{"formula": "AgCuCl6", "sg": "P312", "xc": "SevenNet-l3i5 (machine-learned potential)", "elastic stiffness constant C11 [GPa]": 9.17, "elastic stiffness constant C12 [GPa]": 42.61, "elastic stiffness constant C13 [GPa]": 16.93, "elastic stiffness constant C33 [GPa]": 30.65, "elastic stiffness constant C44 [GPa]": -3.75}
{"formula": "Hf3ZrO", "sg": "Pm-3m", "xc": "vdW-DF3-opt1", "remark": "without LO-TO splitting", "highest phonon wavenumber at q = 0 (without LO–TO splitting) [cm^-1]": 463}
{"formula": "B19 VPt", "sg": "Pmma", "case": "uniaxial strain ε = -1.6% along [010]", "xc": "r2SCAN", "maximum first-shell Pt–neighbour separation r_max [Å]": 2.790, "avg. transverse strain εT [%]": 0.344}
{"formula": "Zr4GaO2S", "sg": "P-6m2", "xc": "r2SCAN", "mean atomic volume [Å3/atom]": 15.3}
{"formula": "YTi2N3", "sg": "I4/mmm", "case": "external pressure of 1.5 GPa", "xc": "r2SCAN", "ΔV/V [%]": -0.670}
{"formula": "ScMgPd6", "sg": "P4/mmm", "xc": "PET-MAD-S 1.6 (machine-learned potential)", "elastic stiffness constant C44 [GPa]": 74.21, "Poisson's ratio (Hill)": 0.328, "longitudinal sound velocity vl (polycrystalline) [km s⁻¹]": 4.578, "polycrystalline transverse sound velocity [km s⁻¹]": 2.318, "Debye temperature from elastic constants [K]": 310.3}
{"formula": "orthorhombic CdP2", "case": "uniaxial strain ε = -1% along [010]", "xc": "GW (G0W0 from PBE)", "calculated minimum direct energy gap [eV]": 2.381, "expt.": "unstrained CdP2 (P43212): band gap 2.02 eV (single crystal, 293 K)"}
{"formula": "MgY2Li", "sg": "P4mm", "xc": "r2SCAN", "remark": "doubtful", "ρ(300 K) [μΩ cm]": 168.2}